First-principles data

r²SCAN predicts that Hf4C2N in C2/m has a volume of 13.9 Å³/atom.
r²SCANh gives Nd2Pd2O5 in No. 84 a volume of 13.4 Å³/atom.
r²SCAN predicts that Ti2VIn in Cmcm has a volume of 17.7 Å³/atom.
r²SCAN gives Ba2YF7 in No. 15 a volume of 15.1 Å³/atom.
r²SCAN gives Sc5SbTe5 in No. 8 a volume of 27.4 Å³/atom.
r²SCAN gives LaY2Mg2 in No. 139 a volume of 30.6 Å³/atom.
r²SCAN+U predicts that BaCu2O3 in No. 65 has a volume of 14.9 Å³/atom.
PBEsol gives Pd12Te in No. 148 a volume of 14.9 Å³/atom.
r²SCAN predicts that KTaB2O6 in No. 31 has a volume of 13.5 Å³/atom.
r²SCAN+rVV10 predicts that Li2TeCl6 in No. 162 has a volume of 22.0 Å³/atom.
r²SCAN gives Sc3N2 in No. 166 a volume of 14.2 Å³/atom.
r²SCAN+rVV10 gives Rb2Pd3S4 in No. 70 a volume of 24.0 Å³/atom.
r²SCAN+rVV10 gives Ba2BiNbO6 in No. 12 a volume of 15.6 Å³/atom.
r²SCAN gives HfNb2C3 in No. 139 a volume of 11.6 Å³/atom.
Experiment gives CuCdVO4 (Cmcm) a volume of 12.72 Å³/atom (diffraction). r²SCAN+U predicts that CuCdVO4 in No. 63 has a volume of 12.5 Å³/atom.
HSE06 gives SrYScTe4 in No. 10 a volume of 34.7 Å³/atom.
r²SCAN predicts that Ir11Zn6B5 in No. 25 has a volume of 12.4 Å³/atom.
r²SCAN+rVV10 predicts that Mg2CdS3 in No. 9 has a volume of 23.3 Å³/atom.
r²SCAN gives Hf3O3N2 in No. 63 a volume of 13.9 Å³/atom.
r²SCAN predicts that Y3Ni6Zn2 in Im-3m has a volume of 15.7 Å³/atom.
vdW-DF3-opt2 predicts that Sc4SbTe3 in No. 139 has a volume of 24.9 Å³/atom.
r²SCAN predicts that Ca2CuAl2 in Immm has a volume of 23.0 Å³/atom.
HSE06 predicts that PbLa3O6 in No. 15 has a volume of 17.9 Å³/atom.
r²SCAN+rVV10 gives V5GaC2 in Cmcm (no spin) a volume of 11.5 Å³/atom.
r²SCAN predicts that CaCr4C4 in No. 87 has a volume of 10.8 Å³/atom.
HSE06 predicts that Na2Cu2HfS4 in C2/m has a volume of 18.6 Å³/atom.
r²SCAN predicts that Sn3WO6 in P1 has a volume of 22.0 Å³/atom.
r²SCAN gives YPtGa in No. 62 a volume of 19.4 Å³/atom.
r²SCAN gives Zr2SeS2 in C2/m a volume of 21.5 Å³/atom.
r²SCAN predicts that ErCoRu in Imma has a volume of 16.3 Å³/atom.
r²SCAN gives Pd3Ag6Au2 in P-1 a volume of 16.6 Å³/atom.
r²SCAN predicts that B2 DyCd has a volume of 25.8 Å³/atom.